First-principles data

Crystal & Space group & Case & Method & Remark & Result & measured \\
\hline
spinel CdCr2S4 & Fd-3m & - & r2SCAN+rVV10, with HSE06's ε∞ & - & static dielectric constant κ 10.2 & static permittivity 9.79 (spinel, 300 K) \\
SrBi2O6 & P-31m & - & optB88-vdW & - & average volume per atom 16.3 Å3/atom & volume 15.77 Å³/atom (diffraction) \\
cubic TaC & - & - & PBE+D3 & - & average volume per atom 11.0 Å3/atom & volume 11.04 Å³/atom (diffraction) \\
tetragonal Na$_{3}$PS$_{4}$ & P$\bar{4}$2$_{1}$c, No. 114 & - & optB86b-vdW & without LO-TO splitting & maximum zone-center phonon frequency (no LO-TO splitting) 537 cm⁻¹ & highest zone-centre phonon 570 cm⁻¹ (powder, 100 K, Raman) \\
NaBO$_{2}$ & R$\bar{3}$c, No. 167 & - & HSE06+D3 & - & theoretical E$_{gap}$ 6.15 eV & - \\
orthorhombic OsB2 & Pmmn & - & r2SCAN+rVV10 & - & C33 804 GPa; C44 196 GPa; C66 209 GPa & - \\
CaMgSi$_{2}$O$_{6}$ diopside & - & - & r2SCAN+D3 & - & static dielectric constant κ 7.9 & static permittivity 7.16 (diopside) \\
SrFe$_{2}$As$_{2}$ & I4/mmm, No. 139 & - & PBE0 & - & theoretical smallest direct gap 1.32 eV & - \\
MgSiO$_{3}$ ilmenite & - & - & r2SCAN+D4 & - & average volume per atom 8.7 Å3/atom & volume 8.75 Å³/atom (diffraction) \\
CaFe2O4-type SrIn$_{2}$O$_{4}$ & - & - & HSE & - & theoretical smallest direct gap 3.57 eV & band gap 3.6 eV (tunnel structure) \\
delafossite CuGaO$_{2}$ & R$\bar{3}$m, No. 166 & - & GGA-PBE & - & a 3.017 Å; cell length c 17.310 Å & a = 2.977, c = 17.171 Å (delafossite) \\
KH$_{3}$Se$_{2}$O$_{6}$ & Pbcn, No. 60 & - & r²SCAN & - & average volume per atom 13.2 Å3/atom & - \\
roaldite (Fe$_{4}$N) & - & - & GGA-PBEsol & - & formation energy -0.07 eV atom⁻¹ & formation enthalpy -11.1 kJ/mol (γ', 298 K) \\
rock salt TbN & - & - & HSE & - & bulk elastic modulus 171 GPa & bulk modulus 176 GPa (high-pressure X-ray powder diffraction to 43 GPa) \\
BaCuSF & P4/nmm, No. 129 & based on the r2SCAN crystal structure & CAM-B3LYP & - & theoretical smallest direct gap 5.64 eV & optical gap 3.2 eV (at about 300 K) \\
RbPSe$_{6}$ & Pca2$_{1}$, No. 29 & - & HSEsol & - & theoretical smallest direct gap 2.79 eV & - \\